First-principles data

compound, space group, functional, result, expt.
K2TaMo5S6, "Pm, monoclinic", r2SCAN+rVV10, formation energy from the elements -0.9 eV atom⁻¹, -
Pb3O2(CO3), "Pnma, orthorhombic", r2SCAN+rVV10, mass density 8.30 g/cc; energy above the convex hull of competing phases 9 meV per atom; cohesive energy 4.89 eV atom⁻¹, -
K2Li7Au, "Amm2, orthorhombic", r2SCAN, magnetization M 0.0 μB per atom, -
Au4Zn3Al5, "P-42m, tetragonal", r2SCAN, formation energy from the elements -0.4 eV atom⁻¹, -
Ba2AsI, "R-3m, rhombohedral", G0W0 with spin-orbit coupling, calculated electronic band gap 2.2 eV, -
Ba3In2O5F2, "I4/mmm, tetragonal", "HSE06, of the electrons alone, at long wavelengths", birefringence δ 0.079; n 1.839, -
brannerite-type zinc metavanadate, -, r2SCAN, magnetization M 0.0 μB per atom, -
AgCd, "Pnma, orthorhombic", "PBEsol, at 300 K with vibrations", V(300 K) from PBEsol including phonons 18.48 A^3/atom, AgCd (Pm-3m): volume 18.46 Å³/atom (diffraction)